Computed values

Formula & Symmetry & expt. & Theory & Volume [Å³ per atom] \\
\hline
MnPd2 & #62 & - & r²SCAN & 14.8 \\
Au6BaSi2 & #123 & - & r²SCAN & 23.2 \\
Be2O7RaSi2 & #31 & - & r²SCAN & 11.5 \\
Ce2CoSi3 & P6/mmm & volume = 19.89 Å³/atom (diffraction) & r²SCAN & 19.6 \\
CsRbTiO3 & C2/c & - & r²SCAN & 19.3 \\
ClCu3ErO8Se2 & #59 & volume = 13.80 Å³/atom (293 K, diffraction) & r²SCAN & 13.7 \\
Pa2OF8 & C2/m & - & r²SCAN & 15.4 \\
Ca3PdSi3 & #12 & - & r²SCAN & 21.6 \\
S2SbSr4 & #63 & - & r²SCAN+rVV10 & 32.4 \\
CaHfSb & #129 & - & r²SCAN+rVV10 & 25.9 \\
CoRh14Pt & Amm2 & - & r²SCAN & 13.7 \\
La3STe2 & #164 & - & r²SCAN+rVV10 & 30.7 \\
Sr2MgZnBi4 & I-4m2 & - & r²SCAN+rVV10 & 30.3 \\
CaGa4Pd6 & #187 & - & r²SCAN & 16.3 \\
In2Se4Sr & #97 & - & r²SCAN+rVV10 & 28.9 \\
V3Fe2Pt3 & Immm & - & r²SCAN & 13.9 \\
Cu4Ge2Sc2Si2Y & #71 & - & r²SCAN & 15.8 \\
monoclinic europium orthosilicate & - & Eu2SiO4 (Pnma): volume = 14.10 Å³/atom (diffraction) & r²SCAN & 13.8 \\
Br3Cl3GdNa3 & #146 & - & r²SCAN+rVV10 & 27.8 \\
LaPt2Cu & R-3m & - & r²SCAN & 18.4 \\
BaNOY & #29 & - & r²SCAN & 21.0 \\
In2PdPt & #225 & - & r²SCAN & 17.6 \\
Rb2Mn3Br8 & R-3m & - & r²SCAN+U+rVV10 & 32.8 \\
As3La4S & #13 & - & r²SCAN+rVV10 & 28.4 \\
Ag3F6Zn & #14 & - & r²SCAN & 13.6 \\
Ca2CoRhSn4 & #38 & - & r²SCAN & 21.8 \\
Ba2Cu3O8Pb2Y & #17 & - & r²SCAN+U & 15.3 \\
Ag5Sr2Zn5 & #47 & - & r²SCAN & 19.9 \\
Cl3La6NiRu2 & #12 & - & r²SCAN+rVV10 & 27.2 \\
As5La4Mn2 & #164 & - & r²SCAN+rVV10 & 26.0 \\
Ag2SbSc & #123 & - & r²SCAN & 20.3 \\
PtRh9V2 & #123 & - & r²SCAN & 13.7 \\